Simulation summary

Task: estimate the r2SCAN+rVV10 result for Sr2LaPaBi4 in P2/m.
Answer: V/N 36.2 A^3/atom

Task: estimate the DFT (r2SCAN) result for Au<sub>2</sub>Ag<sub>4</sub>Mg in P1, #1.
Answer: V/N 17.4 A^3/atom

Task: estimate the r2SCAN+rVV10 result for PbK<sub>8</sub>Te<sub>6</sub> in I-42m, #121.
Answer: V/N 36.7 A^3/atom

Task: estimate the DFT (r2SCAN) result for Co<sub>2</sub>FeTi<sub>3</sub> in P-3m1, #164.
Answer: V/N 13.3 A^3/atom

Q: What does r2SCAN+rVV10 give for SnNa<sub>3</sub>As<sub>3</sub> in Cm, #8?
A: The V/N is 25.2 A^3/atom.

Task: estimate the DFT (r2SCAN) result for VTaNa<sub>2</sub>Se<sub>4</sub> in P-6m2, #187.
Answer: V/N 20.2 A^3/atom

Task: estimate the DFT (r2SCAN) result for AlCuCa in Pbcm, #57.
Answer: V/N 19.9 A^3/atom

Q: What does r2SCAN+U give for CoAg<sub>2</sub>F<sub>4</sub> in Pbca, #61?
A: The V/N is 13.6 A^3/atom.

Task: estimate the DFT (r2SCAN) result for ordered ScHf<sub>0.5</sub>Zr<sub>2.5</sub> in I4mm, #107.
Answer: V/N 23.5 A^3/atom

Task: estimate the r2SCAN+U result for GdFe3(BO3)4 in R32.
Answer: V/N 10.1 A^3/atom
Measurements on GdFe3(BO3)4 (R32) find a volume of 9.87 Å³/atom (297 K, diffraction).

Task: estimate the DFT (r2SCAN) result for GaZnAu<sub>2</sub>Cu in P2<sub>1</sub>/m, #11.
Answer: V/N 15.2 A^3/atom

Q: What does DFT (r2SCAN) give for ZnMgScY in P4mm, #99?
A: The V/N is 23.0 A^3/atom.

Task: estimate the DFT (r2SCAN) result for Sc2Co2Sn in Immm.
Answer: V/N 17.3 A^3/atom

Q: What does DFT (r2SCAN) give for SrRa<sub>2</sub>F<sub>6</sub> in Immm, #71?
A: The V/N is 19.8 A^3/atom.

Task: estimate the DFT (r2SCAN) result for AuPt<sub>3</sub> in Pm-3m, #221.
Answer: V/N 15.8 A^3/atom

Q: What does DFT (r2SCAN) give for Ni<sub>4</sub>Y<sub>11</sub>Ge<sub>6</sub> in C2/m, #12?
A: The V/N is 22.6 A^3/atom.